Calculations on LiBSiO4 (I-4) with PET-OMAD-S (machine-learned potential) yield a V/N of 9.5 Å³/atom. Experimentally, LiBSiO4 (I-4) has a volume of 9.29 Å³/atom (diffraction). With r²SCAN, we obtain for LiI (Fm-3m) a V/N of 27.4 Å³/atom. In the lab, LiI (Fm-3m) shows a volume of 27.00 Å³/atom (diffraction).